Calculated properties

compound  space group  case  method  remark  result  lab value
Sn2ZrS6  -  ultrathin sheet  LAK  -  valence band maximum below the vacuum level 7.15 eV  -
Pt  Fm-3m  -  PW91  -  density of states N(E) averaged over approximately EF ± 0.2 eV 1.784 states/eV per atom; average Fermi velocity 4.280 10⁵ m/s  -
tetragonal Ru2Sr3O7  -  +1% [100] uniaxial strain  PBE  -  density of states N(E) averaged over approximately EF ± 0.4 eV 0.383 states/eV per atom; spin polarization near the Fermi level -28.70 %; largest atomic spin magnetic moment 1.083 μ_B; uniaxial stress (+ tensile, − compressive) 2.374 GPa  -
YIn5N6  P31m, no. 157  -  GFN1-xTB (tight binding)  -  Voigt–Reuss–Hill shear modulus 22.50 GPa; modulus of elasticity (Hill average) 60.00 GPa; elastic tensor component C11 116.7 GPa; elastic tensor component C12 60.08 GPa; elastic tensor component C13 29.30 GPa; elastic tensor component C33 86.25 GPa  -
β′-AgZn  Pm-3m  -2% biaxial strain in the (001) plane  r²SCAN  -  density ρ 9.357 g/cm^3; mean nearest-neighbour (NN) spacing 2.715 Å; min. Zn–1NN distance 2.715 Å; maximum first-shell bond length around zinc 2.715 Å  -
BiS2  C2/m, no. 12  -0.8% [100] uniaxial strain  PBE  -  hole eff. mass (directional harmonic avg.) 0.296 m_0  -
Ta2O5  Pbam, no. 55  -  PBEsol  -  volume per atom 17.4 Å³ per atom  Ta2O5 (Pmmm): volume 12.73 Å³/atom (diffraction)
CaF2-type CoSi2  -  (001) in-plane biaxial strain of -2%  LDA  -  density ρ 5.256 g/cm^3; mean nearest-neighbour (NN) spacing 2.278 Å; min. Co–1NN distance 2.278 Å; maximum first-shell bond length around cobalt 2.278 Å; lattice strain perpendicular to the (001) planes 2.544 %  unstrained CoSi2 (Fm-3m): density 4.9 g/cm³ (300 K)
Hg2GaAlO4  P-3m1  -  PBEsol  -  volume per atom 12.6 Å³ per atom  -
In2Ni3Sb2  Cm, no. 8  under biaxial strain of +3% in the (010) plane, other dimensions fixed  PET-OMat-S (machine-learned potential)  -  strain energy Es 19.72 meV/atom; average in-plane stress (σxx + σyy)/2 (tensile > 0) 5.315 GPa  -
ordered Sn0.2Si0.8C  R3m, no. 160  (10-10) in-plane biaxial strain of +0.75%  PBEsol  -  unit-cell edge length c 39.50 Å; density ρ 4.190 g/cm^3; mean nearest-neighbour (NN) spacing 1.911 Å; min. C–1NN distance 1.860 Å; maximum first-shell bond length around carbon 2.059 Å; lattice strain perpendicular to the (10-10) planes -0.286 %  -
TiSiC2  P63mc, no. 186  under 12 GPa pressure  PBEsol  -  volume per atom 11.0 Å³ per atom  -
WSeTe  -  ultrathin sheet, +2.25% uniaxial strain along the shortest lattice vector  PBEsol  doubtful  valence band maximum below the vacuum level 5.36 eV  -
PdNiLi4As4  C2/m, no. 12  -  revPBE  -  density of states N(E) averaged over approximately EF ± 0.2 eV 0.191 states/eV per atom  -
Au3NaS2  C2/m, no. 12  -  PET-MAD-S 1.6 (machine-learned potential)  -  volume per atom 23.4 Å³ per atom  -
SnSiO4  Cmmm  -  CHGNet 0.3.0 (machine-learned potential)  -  volume per atom 10.2 Å³ per atom  -
GeSi2O6  C2, no. 5  (001) in-plane biaxial strain of +1%  PBEsol  -  theoretical band gap 4.48 eV  -
SnMg4SiO8  C2/m, no. 12  -  PW91  -  theoretical smallest direct gap 3.061 eV  -
HgMgS2  P4/mmm  -  PET-OMAD-S (machine-learned potential)  -  volume per atom 19.0 Å³ per atom  -
CuLi  R-3m, no. 166  in the LiZn lattice  PBE  -  density of states N(E) averaged over approximately EF ± 0.2 eV 0.359 states/eV per atom  -
wurtzite SiGe  P63mc  -  MACE-MPA-0 (machine-learned potential)  -  Voigt–Reuss–Hill shear modulus 46.43 GPa; modulus of elasticity (Hill average) 116.0 GPa; elastic tensor component C11 139.2 GPa; elastic tensor component C12 52.43 GPa; elastic tensor component C13 35.41 GPa; elastic tensor component C33 170.1 GPa  -
Li3SbS4  I-42m, no. 121  -  MACE-MPA-0 (machine-learned potential)  -  volume per atom 22.2 Å³ per atom  -
β-PtO2  Pnnm  -  PET-OMat-S (machine-learned potential)  -  lowest ω_opt(Γ) (< 0 if imaginary) 170.8 cm-1  -
NiAgW2  Pmmm, no. 47  -  EAM (force field)  -  lowest ω_opt(Γ) (< 0 if imaginary) -41.77 cm-1  -
ordered Si0.5Ge2.5N4  Pm, no. 6  -  PBE  doubtful: it includes the strain energy of another functional's geometry  ΔEf -0.14 eV per atom  -
ordered Zr0.5Ti0.5O2  Cmmm, no. 65  (100) in-plane biaxial strain of +0.8%  LDA  -  strain energy Es 2.483 meV/atom; average in-plane stress (σxx + σyy)/2 (tensile > 0) 4.359 GPa  -
YScGaN3  P3m1  -  PBEsol  without LO-TO splitting  maximum zone-center phonon frequency (no LO-TO splitting) 612 cm-1  -
Ta3Se2S4  -  ultrathin sheet  PBEsol  -  work function Φ 5.76 eV  -
ordered AlP0.5As0.5  Pmn21, no. 31  -  r2SCAN+rVV10  doubtful  electron effective mass m* 0.32 m_0  -
Mo2ZrO8  -  ultrathin sheet, uniaxial strain εyy = +3.2%, y in-plane and ⊥ shortest lattice vector  PBEsol  -  valence band maximum below the vacuum level 8.78 eV  -
NiSi  Pmmn, no. 59  -2.25% [100] uniaxial strain  r²SCAN  -  maximum first-shell bond length around silicon 2.366 Å; mean lateral strain ε_lat 0.808 %  -
K3HI2  P4/mmm  -  PBE+D3(BJ)  without LO-TO splitting  maximum zone-center phonon frequency (no LO-TO splitting) 651 cm-1  -